Within DFT-PBE, a neutral Sn-on-Zn antisite (site 2 of 2) in Zn2SnGeO6 (space group R3) (40-atom cell, from the pure elements) is found to have a ΔEf of 2.12 eV. S_N (next to 2 Al and 4 Ga) in Al₂GaN₃ (space group I4/mmm) (1 out of 15) was studied in DFT-PBEsol, where its lattice parameter a equals 2.946 Å, its c equals 12.75 Å, its ⟨dNN⟩ (dopant site, 6-fold coordination) equals 2.272 Å and its volume change per atom equals 6.378 %. Within DFT-PBE, B_Si (site 5 of 6) in Ge₂Si₃ (space group R3m) (5.56% B substitution) is found to have a lattice parameter a of 3.895 Å, a c of 47.83 Å, a ⟨dNN⟩ (dopant site, 4-fold coordination) of 2.097 Å and a volume change per atom of -3.058 %. Within DFT-PBE, neutral V_Os in orthorhombic osmium diboride (24-atom supercell) is found to have a density of electronic states g(E) within roughly 0.4 eV on either side of the Fermi level of 0.238 states/eV per atom. Within DFT-PBE, a (101̄0) slab of hexagonal close-packed technetium (14.1 Å slab) (remark: doubtful) is found to have a density of electronic states g(E) within roughly 0.2 eV on either side of the Fermi level of 1.054 states/eV per atom. Neutral Cuᵢ in Ge₅C₃ (space group P4̄3m) (32-atom supercell) was studied in GFN1-xTB (tight binding), where its computed energy gap between occupied and unoccupied states equals 0.000 eV. The (100) surface of MoFeP (space group Pnma) (11.7 Å film) was studied in DFT-PBEsol (remark: doubtful), where its surface energy γ equals 3.37 J m⁻². A (100) film of TiGeSb (about 7 Å thick, with Sn for the outermost Sb) was studied in DFT-PBE, where its computed bandgap equals 0.00 eV. A (112̄0) slab of InAl₂P₂As (space group P3m1) (10.0 Å slab) was studied in MACE-MPA-0 (machine-learned potential), where its surface energy γ equals 0.64 J m⁻². Within DFT-HSE06, MoSn₃O₈ (space group Cmmm) is found to have a maximum atom-resolved spin moment of 1.058 μ_B. Within SevenNet-0 (machine-learned potential), the (110) surface of zinc-blende BP (space group F-43m) (14.4 Å film) is found to have a surface energy γ of 1.26 J m⁻². Bi_Te (next to 3 Ta) in ScTaSe₂Te₂ (space group P3m1) (12.5% Bi substitution) was studied in r2SCAN+rVV10, where its density of electronic states g(E) within roughly 0.4 eV on either side of the Fermi level equals 0.456 states/eV per atom. A (010) slab of In₂GaP₂As (space group Imm2) (18.3 Å slab) was studied in DFT-PBE, where its computed direct gap Eg,dir equals 0.956 eV. NbV₃O₈ (space group Pmm2) was studied in DFT-PBEsol, where its density of electronic states g(E) within roughly 0.4 eV on either side of the Fermi level equals 0.346 states/eV per atom, its electron spin polarization in an energy window around EF equals 66.77 % and its maximum atom-resolved spin moment equals 0.984 μ_B. Within PBEsol+D3, a (112̄0) slab of Ga₅P₂As₃ (space group R3m) (5.9 Å slab) is found to have a valence band maximum below the vacuum level of 5.09 eV. Within DFT-r2SCAN, Ag_Zn (site 3 of 3) in Mg₂Zn₃O₅ (space group Cm) (1 out of 9) is found to have a M_tot per cell of 1 μ_B and a maximum atom-resolved spin moment of 0.268 μ_B. ZrTaWMoAl₁₂ (space group Pmm2) was studied in AM05 (remark: doubtful: it includes the strain energy of another functional's geometry), where its mixing energy relative to Ta₂WMoAl₁₂ and Zr₂WMoAl₁₂ in the Pmmm structure equals -6.476 meV/atom. Zn_In in LiInBr₂I₂ (space group P2/m) (1 out of 4) was studied in PBE+D3(BJ), where its substitution energy E_sub equals 1.48 eV. The (100) surface of Sc2S2Se (space group I-4m2) (11.3 Å film) was studied in DFT (LDA), where its nearest-neighbor distance averaged over all atoms equals 2.430 Å, its height difference between the highest and lowest nuclei in the film equals 10.70 Å and its min. internuclear distance equals 2.235 Å. Within DFT-PBEsol, Na₂CuP (space group Cmcm) is found to have a lattice parameter a of 8.634 Å, a b-axis lattice constant of 6.885 Å and a c of 5.180 Å. Experimentally, it has a = 8.67, b = 6.98, c = 5.3 Å (on the paper's own axes). A (110) slab of SnPtTe₄ (space group Imma) (11.4 Å slab) was studied in DFT-r2SCAN, where its valence band maximum below the vacuum level equals 4.98 eV. Within r2SCAN+rVV10, C_N (next to 2 Ta and 4 W) in TaWN₂ (space group Pmm2) (4.17% C substitution) is found to have a density of electronic states g(E) within roughly 0.4 eV on either side of the Fermi level of 0.351 states/eV per atom. TiCrC2 (space group R-3m) was studied in rev-vdW-DF2, where its density of electronic states g(E) within roughly 0.4 eV on either side of the Fermi level equals 0.566 states/eV per atom. Within MACE-MPA-0 (machine-learned potential), neutral Seᵢ in Pt₂S₂SeTe (space group Pm) (24-atom supercell, referenced to the pure elements) (remark: doubtful: it includes the strain energy of another functional's geometry) is found to have a ΔEf of 4.04 eV. A 2D form of 1T-tin diselenide (thickness 1 layer) was studied in DFT (LDA), where its cleavage energy equals 0.31 J m⁻². Within DFT-r2SCAN, the (0001) surface of C40 NbSi2 (space group P6422) (11.0 Å film) (remark: doubtful: it includes the strain energy of another functional's geometry) is found to have a surface energy γ of 2.40 J m⁻². Within DFT-r2SCAN, a (112̄0) slab of TaNbC₂ (space group P6̄m2) (9.1 Å slab) is found to have a density of electronic states g(E) within roughly 0.2 eV on either side of the Fermi level of 0.489 states/eV per atom. A (100) slab of D022 niobium trialuminide (space group I4/mmm) (5.8 Å slab) was studied in DFT-PBEsol, where its nearest-neighbor distance averaged over all atoms equals 2.694 Å, its height difference between the highest and lowest nuclei in the film equals 3.861 Å and its min. internuclear distance equals 2.663 Å. Ti2SiGe3 (space group P2/c) was studied in DFT-PBE, where its density of electronic states g(E) within roughly 0.4 eV on either side of the Fermi level equals 0.368 states/eV per atom. BeGeAs₂ (space group R3m) was studied in RPBE (remark: doubtful), where its bulk modulus equals 60 GPa. Within DFT-PBEsol, MgIn₂TiN₄ (space group P6̄m2) is found to have an elastic stiffness constant C33 of 193.7 GPa, an elastic stiffness constant C44 of 82.28 GPa, a νH of 0.351, a vL (polycrystal) of 6.249 km/s, a transverse sound velocity vt of the polycrystalline aggregate of 2.997 km/s and a Debye temperature from elastic constants of 424.6 K. A slab model of the (100) surface of NiSi (nickel monosilicide) (thickness ~8 Å, Ge replacing the outermost Si atoms) was studied in DFT-PBE, where its density of electronic states g(E) within roughly 0.2 eV on either side of the Fermi level equals 0.562 states/eV per atom.